diindium trioxide (#60), gallium substituting for indium, 12.5% Ga-doped
functional: HSE06@PBE
calculated widest gap in the density of states around E_F: 2.526 eV
calculated gap between the highest occupied and lowest unoccupied levels: 2.526 eV
measured: undoped In2O3 (cubic bixbyite, Ia-3): optical gap = 3.75 eV

Mg3ZnO4 (#166), aluminum substituting for zinc, 16.7% Al-doped
functional: LDA
calculated widest gap in the density of states around E_F: 2.900 eV
calculated gap between the highest occupied and lowest unoccupied levels: 0.000 eV

silicon(IV) oxide (#33), neutral hydrogen interstitial defect, calculated in a cell of 24 atoms
functional: HSE06@PBE
calculated widest gap in the density of states around E_F: 5.380 eV
calculated gap between the highest occupied and lowest unoccupied levels: 5.380 eV
total magnetization of the cell: 1 μB
max. atomic spin moment m_s: 0.263 μB
measured: undoped SiO2 (amorphous, fused silica): band gap = 8.9 eV

Mg2Cd3Te5 (#8), neutral native magnesium interstitial, calculated in a cell of 30 atoms
functional: HSE06@PBE
calculated widest gap in the density of states around E_F: 0.872 eV
calculated gap between the highest occupied and lowest unoccupied levels: 0.872 eV
measured: Cd0.6Mg0.4Te (alloy, F-43m): band gap = 2.35 eV (film, 5 K)

CdHgZn2S4 (R3m), P substituting for S (next to 1 Hg and 3 Zn), 25% P
functional: PBEsol
calculated widest gap in the density of states around E_F: 0.307 eV
calculated gap between the highest occupied and lowest unoccupied levels: 0.000 eV

Mg2SSe (#119)
functional: PBE0
calculated widest gap in the density of states around E_F: 4.384 eV
calculated gap between the highest occupied and lowest unoccupied levels: 4.384 eV

cubic perovskite potassium metatantalate, niobium substituting for tantalum, 1-in-8 replacement
functional: HSE06@PBE
calculated widest gap in the density of states around E_F: 3.844 eV
calculated gap between the highest occupied and lowest unoccupied levels: 3.844 eV
measured: undoped KTaO3 (Pm-3m): band gap = 3.55 eV (295 K, spectroscopic ellipsometry)

magnesium thioaluminate (#62)
functional: r2SCAN0
calculated widest gap in the density of states around E_F: 5.072 eV
calculated gap between the highest occupied and lowest unoccupied levels: 5.072 eV
measured: band gap = 4.33 eV (single crystal, 13 K, optical absorption)